| Formula | Symmetry | Functional | Remark | Formation enthalpy [eV atom⁻¹] | experimental value |
|---|---|---|---|---|---|
| Fe₂Mn | P-3m1, No. 164 | DFT (PBE) | doubtful: it includes the strain energy of another functional's geometry | 0.11 | - |
| GaAlAsSb | Pm, No. 6 | PET-OMat-S (machine-learned potential) | - | -0.24 | - |
| SnHfSr₂O₆ | I4/m, No. 87 | rSCAN | - | -3.15 | - |
| LiAgBa2F6 | Fm-3m | DFT (PBE) | - | -2.96 | - |
| MoTe2 | P21/m | PET-MAD-S 1.6 (machine-learned potential) | doubtful: it includes the strain energy of another functional's geometry | -0.27 | formation enthalpy -84 kJ/mol (powder, 298.15 K, quoted from O'Hare and Hope) |
| Sn₂AuCoHf₂ | R3m, No. 160 | DFT (PBEsol) | - | -0.59 | - |
| Si₁₀C₈SnGe | P1, No. 1 | PET-OMat-S (machine-learned potential) | - | 0.22 | - |
| Al₂Ag₃Ni₃ | Pmm2, No. 25 | DFT (PBE) | - | -0.10 | - |
| CdI2-type anhydrous magnesium chloride | - | PBE+D3 | - | -2.04 | MgCl2 (R-3m): formation enthalpy -641.7 kJ/mol (298 K, reviewed thermochemical data) |
| CdZn₃Te₃Se | R3m, No. 160 | DFT (r2SCAN) | - | -0.60 | - |
| NbCrC₂ | P-6m2, No. 187 | DFT (r2SCAN) | - | -0.01 | - |
| SnCdPAs | R3m, No. 160 | PET-OMat-S (machine-learned potential) | - | -0.02 | - |